Calculations on I substituting for S (site 1 of 2) in Zn5S4Te (I-4m2) (12.5% I) with DFT-PBEsol yield a lattice constant a of 3.965 Å, a lattice constant c of 27.97 Å, a mean distance from the doped site to its 4 nearest neighbours of 2.926 Å and a change in volume per atom of 5.579 %. With DFT-PBE, we obtain for YNi2Si2 (I4/mmm) a lattice constant a of 3.970 Å, a lattice constant c of 9.552 Å, a density of 5.789 g/cm³, a mean distance to the nearest neighbour of 2.457 Å and a shortest distance between two atoms of 2.307 Å. When it is measured, a = 3.959, c = 9.55 Å (diffraction). Calculations on ordered Hf₀.₄Zr₀.₆S₂ (C2/m) with r2SCAN+D3(BJ) yield a lattice constant a of 22.31 Å, a lattice constant b of 3.655 Å, a lattice constant c of 8.625 Å, a density of 4.663 g/cm³, a mean distance to the nearest neighbour of 2.549 Å and a β of the conventional cell of 105.5 °. Calculations on MnP-type palladium monosilicide with DFT-PBEsol yield a lattice constant a of 5.545 Å, a lattice constant b of 3.452 Å and a lattice constant c of 6.077 Å. In the lab, PdSi (Pnma) shows a = 5.617, b = 3.391, c = 6.153 Å (diffraction, on the paper's own axes). Calculations on Ag substituting for Au (next to 2 Cu and 6 Sn) in Au2CuSn3 (P-3m1) (8.33% Ag) with DFT-PBEsol yield a lattice constant a of 4.260 Å, a lattice constant c of 16.05 Å, a mean distance from the doped site to its 8 nearest neighbours of 2.781 Å and a change in volume per atom of -0.251 %. With DFT-PBEsol, we obtain for C substituting for N in rock-salt InN (Fm-3m) (1 in 16) a lattice constant a of 4.649 Å, a mean distance from the doped site to its 6 nearest neighbours of 2.320 Å and a change in volume per atom of 0.577 %. Calculations on a silicon-for-aluminum substitution (Si_Al) (next to 6 Al, 2 Cu and 4 Ni) in NiCuAl₂ (P2/m) (1 out of 16) with DFT-PBEsol yield a lattice constant a of 4.267 Å, a lattice constant b of 2.710 Å, a lattice constant c of 4.672 Å, a mean distance from the doped site to its 12 nearest neighbours of 2.588 Å and a change in volume per atom of -0.694 %. With DFT-PBEsol, we obtain for Ge₃Si₂C (Cm) a lattice constant a of 12.21 Å, a lattice constant b of 3.620 Å, a lattice constant c of 5.224 Å, a density of 4.539 g/cm³, a mean distance to the nearest neighbour of 2.102 Å and a β of the conventional cell of 115.0 °. With PBE+D3(BJ), we obtain for Zr₄Mo₄S₁₅Br (P3m1) a lattice constant a of 6.669 Å and a lattice constant c of 12.19 Å. Calculations on a niobium-for-hafnium substitution (Nb_Hf) (site 1 of 2) in Hf₂ZrSSe₅ (P3m1) (1 out of 14) with PBE+D3(BJ) yield a lattice constant a of 3.693 Å, a lattice constant c of 18.05 Å, a mean distance from the doped site to its 6 nearest neighbours of 2.623 Å and a change in volume per atom of -0.830 %. With DFT (r2SCAN), we obtain for an aluminum-for-nickel substitution (Al_Ni) in NiCuSb₂ (P3̄m1) (16.7% Al doping) a lattice constant a of 4.114 Å, a lattice constant c of 5.125 Å, a mean distance from the doped site to its 8 nearest neighbours of 2.725 Å and a change in volume per atom of 2.817 %. Calculations on cubic antiperovskite Ca₃NSb with DFT-PBE yield a lattice constant a of 4.873 Å, a density of 3.673 g/cm³, a mean distance to the nearest neighbour of 2.639 Å and a mean distance from Sb to its 12 nearest neighbours of 3.446 Å. Experiment gives Ca3NSb (Pm-3m) a = 4.854 Å (cubic antiperovskite). Calculations on Sr2MgB2S6 (C2/m) with DFT-PBEsol yield a lattice constant a of 10.97 Å, a lattice constant b of 6.310 Å, a lattice constant c of 7.375 Å, a density of 3.047 g/cm³, a mean distance to the nearest neighbour of 2.092 Å and a β of the conventional cell of 118.0 °. With DFT-PBE, we obtain for Pd (Fm-3m) a lattice constant a of 3.944 Å. Experiment gives Pd (Fm-3m) a = 3.89 Å (fcc). Calculations on a bromine-for-sulfur substitution (Br_S) in Li₂Mg₃As₂S (P4/mmm) (1 out of 4) with DFT-PBE yield a lattice constant a of 3.917 Å, a lattice constant c of 9.603 Å, a mean distance from the doped site to its 6 nearest neighbours of 2.833 Å and a change in volume per atom of 1.600 %. With DFT (r2SCAN), we obtain for F substituting for O (site 1 of 2) in YScO3 (R32) (1 in 18) a lattice constant a of 5.609 Å, a lattice constant c of 14.61 Å, a mean distance from the doped site to its 4 nearest neighbours of 2.382 Å and a change in volume per atom of 1.072 %. With DFT-PBE, we obtain for a fluorine-for-oxygen substitution (F_O) (site 2 of 7) in ScInSiGeO₇ (P1) (1 out of 21) a lattice constant a of 4.888 Å, a lattice constant b of 5.553 Å, a lattice constant c of 5.547 Å, a mean distance from the doped site to its nearest neighbour of 1.825 Å and a change in volume per atom of 2.419 %. With DFT-PBEsol, we obtain for Ni₂AuSn (Fm3̄m) a lattice constant a of 6.105 Å, a density of 12.64 g/cm³, a mean distance to the nearest neighbour of 2.643 Å and a shortest distance between two atoms of 2.643 Å. Calculations on Ti₃W₃C₅ (Cm) with DFT-PBEsol yield a lattice constant a of 5.256 Å, a lattice constant b of 9.089 Å and a lattice constant c of 5.282 Å. Calculations on vacancy-ordered double perovskite cesium hexachlorohafnate with DFT-PBEsol yield a lattice constant a of 10.30 Å. Experimentally, it has a = 10.421 Å (300 K, powder X-ray diffraction). Calculations on ordered Cd₀.₇₅Zn₀.₂₅S₀.₅Se₀.₅ (Pmm2) with DFT (r2SCAN) yield a lattice constant a of 4.130 Å, a lattice constant b of 8.367 Å, a lattice constant c of 5.902 Å, a density of 5.087 g/cm³, a mean distance to the nearest neighbour of 2.486 Å and a mean distance from Cd to its 4 nearest neighbours of 2.595 Å. Calculations on an yttrium-for-barium substitution (Y_Ba) (next to 6 Al, 7 Ba, 2 Bi and 1 In) in Ba₁₀InAl₁₀Bi (Pmm2) (10% Y doping) with DFT (r2SCAN) yield a lattice constant a of 6.062 Å, a lattice constant b of 11.23 Å, a lattice constant c of 10.42 Å, a mean distance from the doped site to its 16 nearest neighbours of 3.947 Å and a change in volume per atom of -1.854 %. With DFT-PBEsol, we obtain for Sb₂POCl (P4/nmm) a lattice constant a of 3.879 Å, a lattice constant c of 13.62 Å, a density of 5.282 g/cm³, a mean distance to the nearest neighbour of 2.548 Å and a shortest distance between two atoms of 2.265 Å. With DFT-PBE, we obtain for Ge substituting for Ga in Pt6GaBi (P4/mmm) (1 in 4) a lattice constant a of 4.085 Å, a lattice constant c of 8.055 Å, a mean distance from the doped site to its 12 nearest neighbours of 2.803 Å and a change in volume per atom of 0.681 %.